crystal & space group & system & measured & theory & remark & result \\
\hline
Lu$_{2}$MgO$_{4}$ & No. 139 & on the lattice of MgSc2O4 & - & PBEsol & - & directionally averaged hole effective mass (harmonic mean) 1.206 m0 \\
AuAgCl$_{2}$ & No. 156 & - & - & PBE+D3(BJ) & doubtful & D(E) averaged from about 0.2 eV below to about 0.2 eV above E$_{F}$ 0.190 states/eV per atom \\
NbP & No. 216 & - & - & PBEsol & - & volume per atom 21 Å³ per atom \\
Cu$_{7}$AuO$_{4}$ & No. 10 & - & - & r²SCAN+rVV10 & - & directionally averaged hole effective mass (harmonic mean) 0.384 m0 \\
VTaO$_{5}$ & No. 11 & - & - & PBEsol & - & electron band mass 2.63 m0 \\
LuAgK$_{2}$Cl$_{6}$ & No. 225 & - & - & PET-OMat-S (machine-learned potential) & - & volume per atom 30 Å³ per atom \\
AlGaNP & No. 8 & -3% biaxial strain in the (010) plane & - & PBE & - & volume per atom 15 Å³ per atom \\
SnCu$_{2}$S$_{3}$ & No. 9 & +0.8% biaxial strain in the (100) plane & SnCu2S3 (Cc): a = 6.653, b = 11.537, c = 6.665 Å (single crystal, single-crystal X-ray diffraction, on the paper's own axes); unstrained SnCu2S3 (monoclinic, Cc): density 4.708 g/cm³ (X-ray density) & PBEsol & - & a-axis lattice constant 6.567 Å; lattice constant b 11.51 Å; lattice parameter c 6.673 Å; density 4.792 g/cm3; mean nearest-neighbour (NN) spacing 2.303 Å; distance from tin to the closest atom in its first coordination shell 2.420 Å \\
Al$_{2}$YLaO$_{6}$ & No. 121 & - & - & PBEsol & - & directionally averaged hole effective mass (harmonic mean) 1.111 m0 \\
AlInO$_{3}$ & No. 74 & - & - & PBEsol & - & directionally averaged hole effective mass (harmonic mean) 1.579 m0 \\
cubic LaFeO3 & Pm-3m & at 2 GPa & - & LAK & - & calculated band gap E$_{g}$ 0.0 eV \\
tetragonal BaCaTi$_2$O$_6$ & P4/mmm, tetragonal & ordered P4/mmm structure with 67% unlike-atom pairs & - & PBE0 & doubtful: it includes the strain energy of another functional's geometry & configurational energy (Fm$\bar{3}$m ordering taken as zero) -8.181 meV per atom \\
AlInCaO$_{4}$ & No. 160 & - & - & PBEsol & - & a-axis lattice constant 3.380 Å; lattice parameter c 26.64 Å; density 4.646 g/cm3; mean nearest-neighbour (NN) spacing 2.003 Å \\
V2MoCo9 & R3m & - & - & PBE & - & enthalpy of formation -0.1 eV/atom \\
MgZnO2 & Cm & - & - & r²SCAN & - & electron band mass 0.29 m0 \\
AlGa$_{5}$N$_{6}$ & No. 156 & on the lattice of In5AlN6 & - & HSE06@PBE & - & calculated lowest direct band-gap energy E$_{dir}$ 1.338 eV \\
Zn$_{2}$SSe & No. 160 & - & - & PW91 & - & elastic constant C$_{33}$ 125.6 GPa; elastic constant C$_{44}$ 28.23 GPa; Poisson's ratio from the Hill-averaged bulk and shear moduli 0.310; polycrystalline longitudinal sound velocity 4.864 km s⁻¹; aggregate shear-wave velocity V$_{S}$ 2.552 km s⁻¹; elastic Debye temperature θ$_{D}$ 302.4 K \\
Al$_{4}$PAs$_{2}$Sb & No. 25 & +2.4% uniaxial strain along [100], other dimensions held & - & rSCAN & - & energy difference ΔE with respect to the unstrained lattice 5.617 meV per atom; uniaxial stress (tension positive) 3.124 GPa \\
In$_{2}$O$_{3}$ & No. 15 & - & In2O3 (cubic bixbyite, Ia-3): highest zone-centre phonon 628 cm⁻¹ (powder, 300 K, Raman scattering) & PBEsol & without LO-TO splitting & ω$_{max}$(Γ) 658 cm⁻¹ \\
SnCaO$_{3}$ & No. 148 & at 3 GPa & SnCaO3 (R-3) at ambient pressure: volume 13.29 Å³/atom (diffraction) & PBE+D3(BJ) & - & volume per atom 13 Å³ per atom \\
Al$_{10}$MoNb & No. 149 & - & - & PBE & doubtful & D(E) averaged from about 0.4 eV below to about 0.4 eV above E$_{F}$ 0.325 states/eV per atom \\
K$_{8}$SeS$_{3}$ & No. 221 & - & - & revPBE & - & calculated band gap E$_{g}$ 2.5 eV \\
PtZrSi & No. 62 & +1.5% biaxial strain in the (001) plane & - & PBEsol & - & longest Pt bond length in the first coordination shell 2.585 Å; (001) out-of-plane strain -1.005 % \\
PtMoTe$_{4}$ & No. 164 & - & - & PBEsol & - & volume per atom 25 Å³ per atom \\